First-principles data

trigonal Rb₂PdNiH₆ in P-3m1, #164 by r2SCAN meta-GGA => theoretical band gap 0.20 eV
ordered SnSe₀.₅Te₀.₅, ultrathin sheet by HSE06 hybrid DFT => theoretical band gap 1.26 eV
Al3GaN3P in P1 by r2SCAN meta-GGA => theoretical band gap 0.64 eV
monoclinic SbS₂ in C2/m, #12, -3% equibiaxial strain in (001) by HSE06+D3(BJ) => theoretical band gap 1.81 eV
Ta3NbW2Co2 in Pmm2 by HSE12s => theoretical band gap 0.00 eV
monoclinic BaMg₂AsBi in Cm, #8, Cm-type order, 61% pairs of dissimilar atoms by HSE06 hybrid DFT => theoretical band gap 1.36 eV
hexagonal BTe₃O₃F₁₅ in P6₃/m, #176, +3% equibiaxial strain in (0001) by HSE06+D3 => theoretical band gap 6.47 eV
tetragonal Ti₂RuNi₂Ga₅ in P4/mmm, #123 by HSE06 hybrid DFT => theoretical band gap 0.00 eV
rhombohedral Sr₂PtNiO₆ in R-3, #148 by HSE06 hybrid DFT => theoretical band gap 0.67 eV
orthorhombic Cr₃CP in Cmcm, #63, moments aligned ferromagnetically by GGA-PBEsol => theoretical band gap 0.00 eV
rhombohedral SrCa₂In₄O₉ in R32, #155 by evGW0@r2SCAN => theoretical band gap 3.21 eV
GeH3Cl in Cmc21, at 1 GPa by HSE06+D3 => theoretical band gap 6.04 eV
Se3Te2 in Cc, +3.6% biaxial strain in the (001) plane, other dimensions held by PBEsol+D3 => theoretical band gap 0.70 eV; vs measured: Te0.4Se0.6 (alloy, P3121): band gap 1.25 eV (film, transmittance and reflectance)
orthorhombic ordered Ga₀.₅Al₀.₅P₀.₅As₀.₅ in Pmm2, #25 by evGW0@r2SCAN => theoretical band gap 2.05 eV
Ca4Bi2O in I4/mmm by GGA-PBEsol => theoretical band gap 0.73 eV
elpasolite Cs₂KCrF₆ by DD-r2SCANH => theoretical band gap 10.01 eV
hexagonal Ni₃Co in P6₃/mmc, #194 by GGA-PBEsol => theoretical band gap 0.00 eV
tetragonal In₅AlP₂As₄ in P4mm, #99 by TM => theoretical band gap 0.00 eV
trigonal Li₃LaAs₂ in P-3m1, #164 by GGA-PBEsol => theoretical band gap 0.43 eV
TaPd in P4/nmm, +1% uniaxial strain along [100] by MS-PBEl => theoretical band gap 0.00 eV
orthorhombic Ge₃Si₆C in Imm2, #44 by r2SCAN meta-GGA => theoretical band gap 0.21 eV
monoclinic Ca₂TiSnPN₃ in Pm, #6, +2.4% equibiaxial strain in (001) by HSEsol => theoretical band gap 0.92 eV
rhombohedral C₄F₆ in R-3m, #166, under 4.5 GPa pressure by HSE06+D3 => theoretical band gap 7.43 eV
PbO2 in I41/amd, +3% biaxial strain in the (100) plane, other dimensions held by WC => theoretical band gap 0.00 eV; vs measured: unstrained PbO2 (β, P42/mnm): optical gap 1.7 eV